DFT results

* RhSi (Pnma), neutral Rh-site vacancy, referenced to elemental Rh: PBEsol on rescaled r2SCAN geometries (remark: not checked against measurements) formation enthalpy 2.87 eV
* AlNTi₂ (P6₃/mmc), neutral N-site vacancy, referenced to elemental N: PBEsol on rescaled r2SCAN geometries (remark: not checked against measurements) formation enthalpy 5.06 eV
* ZrC (Fm-3m), neutral C vacancy, removed C referred to the pure element: PBEsol on rescaled r2SCAN geometries (remark: not checked against measurements) formation enthalpy 0.97 eV
* Al₃Sc (Pm-3m), neutral Sc-site vacancy, referenced to elemental Sc: r2SCAN+rVV10 on rescaled r2SCAN geometries (remark: not checked against measurements) formation enthalpy 2.55 eV
* Al₃Ni₂ (P-3m1), neutral Al-site vacancy, lowest-energy Al site, referenced to elemental Al: PBEsol on rescaled r2SCAN geometries (remark: not checked against measurements) formation enthalpy 3.15 eV
* Pd (Fm-3m), neutral Pd vacancy: PBEsol on rescaled r2SCAN geometries (remark: not checked against measurements; run without spin, though r2SCAN would give the crystal moments) formation enthalpy 1.44 eV [observed: Pd (Fm-3m): vacancy formation energy = 1.85 eV (by positron annihilation)]
* Cu (Fm-3m), neutral vacancy: RPBE on rescaled r2SCAN geometries (remark: not checked against measurements) formation enthalpy 0.95 eV [observed: Cu (Fm-3m): vacancy formation energy = 1.14 eV (quenching into water)]
* Ta2C (P-3m1), neutral C vacancy, removed C referred to the pure element: RPBE on rescaled r2SCAN geometries (remark: not checked against measurements) formation enthalpy 3.27 eV